We ran r2SCAN on Zr2Mo2Si (space group P-1) and found that its atomic volume is 17.9 Å^3/atom.
We ran r2SCAN+rVV10 on GaSnNO4 (space group Pmn21) and found that its formation energy is -1.56 eV per atom.
We ran r2SCAN+U on Fe8Ti3O16 (space group Cmc21) and found that its crystal density is 4.71 g/cc and its decomposition energy ΔEd (compound minus competing phases) is 61 meV atom⁻¹.
When TaN2 (space group C2/m) is calculated with r2SCAN, the crystal density is 10.00 g/cc, the decomposition energy ΔEd (compound minus competing phases) is 89 meV atom⁻¹ and the cohesive energy is 6.89 eV per atom.
We ran r2SCAN+U, by a search for non-collinear orders on Cu3Cd2Mn3Tc8O24 (space group Pm-3) and found that its M_tot (noncollinear) is 8.50 μB per formula unit.
We ran AFQMC on cohesion (with the RPA's size correction) on AgCu2AsS4 (space group I-42m) and found that its atomisation energy per atom calculated with AFQMC is 3.42 eV per atom and its fraction of the cohesive energy due to electron correlation is 59 %.
We ran PBEsol on VAl3C3 (space group R3m) (remark: the magnetic order is undecided) and found that its largest local moment is 0.88 μ_B, its magnetization is 0.00 T, its unsigned degree of spin polarisation at EF is 0.00 % and its lowest energy among non-FM spin configurations, referenced to FM is -4 meV per magnetic atom.
When CoPd3Se (space group P21) (double counting: fixed, bands: pbesol, kelvin: 600) is calculated with PBEsol+DMFT at 600 K with a fixed double counting, the relative DMFT spectral weight of the magnetic ions at the poorer gap edge (taken as 0 for no gap or a gap set by a wide band) is 0.00 %.
When a (211) slab of Fr3OI (space group Pm-3m) is calculated with r2SCAN, the IP is 1.65 eV.
We ran r2SCAN on a (221) slab of NaCaY2Mn2Zr2O12 (space group Cc) (remark: may be polar) and found that its surface energy is 1.28 J m-2.
When MnFeN2 (space group I-42d) is calculated with r2SCAN, the atomic volume is 10.8 Å^3/atom.
We ran r2SCAN on Ta3C (space group P21/m) and found that its formation energy is -0.44 eV per atom.
We ran r2SCAN+rVV10 on CuPd2F6 (space group P21/c) and found that its crystal density is 5.59 g/cc, its decomposition energy ΔEd (compound minus competing phases) is 18 meV atom⁻¹ and its cohesive energy is 3.59 eV per atom.
When Zn2TiWN4 (space group R3m) is calculated with r2SCAN, the atomic volume is 10.5 Å^3/atom.
When ZnGa2S4 (space group P-1) is calculated with HSE06, the theoretical VBM–CBM gap is 2.98 eV.
When L11 PtAg is calculated with r2SCAN, the formation energy is -0.08 eV per atom.
We ran r2SCAN+U+rVV10 on W2MoO7 (space group P1) and found that its formation energy is -2.13 eV per atom.
When Sc4ZrN2 (space group Cmc21) is calculated with r2SCAN, the formation energy is -1.12 eV per atom.
When Ti4GaB6 (space group Pmmm) is calculated with r2SCAN (remark: the magnetic order is undecided), the largest local moment is 0.24 μ_B, the magnetization is 0.02 T, the unsigned degree of spin polarisation at EF is 19 % and the lowest energy among non-FM spin configurations, referenced to FM is 0.0 meV per magnetic atom.
We ran r2SCAN on a (11-20) slab of MnFe (space group R-3m) and found that its E_vac − EF is 3.84 eV.
We ran r2SCAN+rVV10 on MoAu3P2 (space group P4/mmm) and found that its crystal density is 13.17 g/cc, its decomposition energy ΔEd (compound minus competing phases) is 296 meV atom⁻¹, its cohesive energy is 4.08 eV per atom and its DOS(EF) is 0.37 per eV per atom.
We ran r2SCAN+U+rVV10 on TiVI6 (space group P42/m) and found that its atomic volume is 37.0 Å^3/atom.
We ran HSE06 with spin-orbit coupling on Hg6SiPo4S4 (space group F-43m) and found that its HSE06+SOC band gap is 0.00 eV and its signed inversion gap at the HSE06 level (positive if normal, negative if inverted) is -0.27 eV.
When Sc2GaN3 (space group R3m) is calculated with r2SCAN, the crystal density is 4.79 g/cc, the decomposition energy ΔEd (compound minus competing phases) is 158 meV atom⁻¹ and the cohesive energy is 5.72 eV per atom.
We ran r2SCAN on SrCrTiO6 (space group I4/mmm) and found that its crystal density is 4.36 g/cc, its decomposition energy ΔEd (compound minus competing phases) is 321 meV atom⁻¹, its cohesive energy is 5.49 eV per atom and its DOS(EF) is 0.18 per eV per atom.
We ran r2SCAN+U+rVV10 on Mn2SnSiO6 (space group I212121) and found that its crystal density is 5.08 g/cc and its decomposition energy ΔEd (compound minus competing phases) is 16 meV atom⁻¹.
We ran r2SCANh on trilead bis(orthophosphate) (space group P3) and found that its theoretical minimum vertical gap between the valence and conduction bands is 4.67 eV, its crystal density is 6.72 g/cc and its decomposition energy ΔEd (compound minus competing phases) is 11 meV atom⁻¹. Experimentally, Pb3(PO4)2 (low-temperature monoclinic, C2/c) has a density of 7.38 g/cm³ (single crystal, directly measured density).
When Ag2Ta2Se5 (space group P21/m) is calculated with r2SCAN+rVV10, the atomic volume is 21.5 Å^3/atom.
When lithium manganese(III,IV) oxide (space group P4332) is calculated with r2SCAN+U, the B0 is 124 GPa. Experiment gives LiMn2O4 (cubic spinel, Fd-3m) a bulk modulus of 119 GPa (powder, 300 K, high-pressure synchrotron XRD).
We ran r2SCAN+U on Ni7Fe22O40 (space group P2) and found that its largest local moment is 3.98 μ_B, its magnetization is 0.38 T and its lowest energy among non-FM spin configurations, referenced to FM is -214 meV per magnetic atom.
When MgB2C2 (space group Pbcn) is calculated with r2SCAN+rVV10, the formation energy is -0.20 eV per atom.
We ran r2SCAN on Ti3Si (space group Cmcm) and found that its formation energy is -0.48 eV per atom.